Calculations on a substitutional In impurity at the Se site (In_Se) in SeO₂ (selenium dioxide) (P2₁2₁2₁) (1-in-8 replacement) with DFT (LDA) yield a calculated largest eigenvalue gap in the neighborhood of the Fermi level of 2.063 eV and a calculated HOMO-LUMO gap of 0.200 eV. With DFT (PBEsol), we obtain for a neutral Ni-on-Mg antisite in MgNi4As2 (P42/mnm) (28-atom cell) a near-Fermi-level density of states (DOS, window half-width ≈ 0.4 eV) of 0.632 states/eV per atom. With DFT (PBEsol), we obtain for the TlHBr₂(100) surface (I4/mcm) (3.7 Å slab) a γ_surf of 0.15 J/m^2. Calculations on the Pd₃Cu₂(110) surface (P4/mmm) (7.7 Å slab) with optB88-vdW yield a vacuum work function of 5.20 eV. With SevenNet-0 (machine-learned potential), we obtain for TaW₃Mo₂N₆ (P3m1) a C44 of 9.02 GPa and a Poisson's ratio (Voigt–Reuss–Hill average) of 0.435. With DFT (PBEsol), we obtain for TaV₂N₃ (R32) a B_0 of 355 GPa. With DFT (PBEsol), we obtain for the neutral H interstitial (Hᵢ) in Ga₅AlP₃As₃ (P3m1) (36-atom cell, chemical potentials of the pure elements) an E_form of 1.83 eV. With hybrid DFT (HSE06), we obtain for neutral Si on the Cu site (Si_Cu) in BaCuSi (P2₁3) (supercell of 24 atoms) a near-Fermi-level density of states (DOS, window half-width ≈ 0.4 eV) of 0.447 states/eV per atom. With DFT (r2SCAN), we obtain for the (010) surface of Sc6As2S (C2/m) (7.4 Å film) a γ_surf of 1.42 J/m^2. Calculations on a neutral vacant Zn site (Va_Zn) (site 2 of 2) in Rh₄CuZn₃ (I4/mmm) (32-atom cell, chemical potentials of the pure elements) with DFT (PBEsol) yield an E_form of 2.89 eV. Calculations on Ge substituting for Al in NiAs-type AlP (P63/mmc) (1 in 36) with hybrid DFT (HSE06) (remark: doubtful) yield a near-Fermi-level density of states (DOS, window half-width ≈ 0.4 eV) of 0.145 states/eV per atom. With hybrid DFT (HSE06), we obtain for Pb₄SnSe₄Te (R-3m) a calculated smallest valence-to-conduction band gap at the same k-point of 0.654 eV. As measured, Pb4SnSe4Te (alloy, Fm-3m) has a band gap of 0.14 eV (300 K, handbook value). Calculations on the (11-20) surface of CaHg2 (P6/mmm) (7.3 Å film) with DFT (r2SCAN) (remark: doubtful) yield a near-Fermi-level density of states (DOS, window half-width ≈ 0.2 eV) of 0.791 states/eV per atom. With vdW-DF3-opt1, we obtain for a neutral vacant Ba site (Va_Ba) in BaAg₂Sn₃ (P6/mmm) (36-atom cell, chemical potentials of the pure elements) (remark: doubtful: it includes the strain energy of another functional's geometry) an E_form of 3.01 eV. With DFT (PBEsol), we obtain for a substitutional Se impurity at the O site (Se_O) in rhombohedral potassium niobate (R3m) (1-in-21 replacement) an energy of substitution of 4.84 eV. Calculations on a substitutional Re impurity at the Si site (Re_Si) in SiO₂ (silica) (P6₃22) (25% Re substitution) with DFT (PBEsol) (remark: doubtful: the cell's symmetry or starting geometry may have kept it from a lower structure) yield a calculated HOMO-LUMO gap of 0.000 eV. With DFT (PBEsol), we obtain for a substitutional W impurity at the Ti site (W_Ti) in TiV₂ (Fd-3m) (1-in-8 replacement) a near-Fermi-level density of states (DOS, window half-width ≈ 0.4 eV) of 1.909 states/eV per atom. With DFT (r2SCAN), we obtain for a substitutional I impurity at the Se site (I_Se) (site 1 of 2) in Pb₇S₂Se₃Te₂ (P-1) (1-in-6 replacement) a lattice parameter a of 4.455 Å, a cell parameter along the b axis of 7.727 Å, a c lattice constant of 13.27 Å, a mean distance between the dopant and its 6 nearest neighbours of 3.371 Å and a per-atom volume change ΔV/V_0 of 2.845 %. Calculations on a (10-10)-oriented slab of Ca₂YGa₆ (approximately 13 Å in thickness, {11-20}-oriented in the parent hexagonal frame, strontium in place of the outermost calcium) with DFT (PBEsol) yield a vacuum work function of 3.66 eV. With DFT (PBEsol), we obtain for the (11-20) surface of La2AsBi (R-3m) (8.9 Å film) a vacuum work function of 3.46 eV. With HISS, we obtain for the VNbO₄(001) surface (C2/m) (18.7 Å slab) a magnetic moment per atom of 0.33 Bohr magnetons per atom. Calculations on Sc7SnO12 (P1) (close pair) with DFT (LDA) (remark: doubtful: it includes the strain energy of another functional's geometry) yield an energy change ΔE on forming the pair from isolated defects of -1.008 eV. With vdW-DF2, we obtain for a (110)-oriented surface of MgCN₂ (magnesium cyanamide) (I-42d) (12.6 Å slab) (remark: doubtful: the cells may differ in a second way, such as a distortion that only some of them made, so their differences needn't come from the stated change) a valence band maximum below the vacuum level of 6.53 eV. Calculations on a neutral Sn vacancy (next to 4 Sn) in Sn3Si5 (P3m1) (32-atom cell, Sn-rich) with DFT (LDA) (remark: doubtful: it includes the strain energy of another functional's geometry) yield an E_form of 0.69 eV.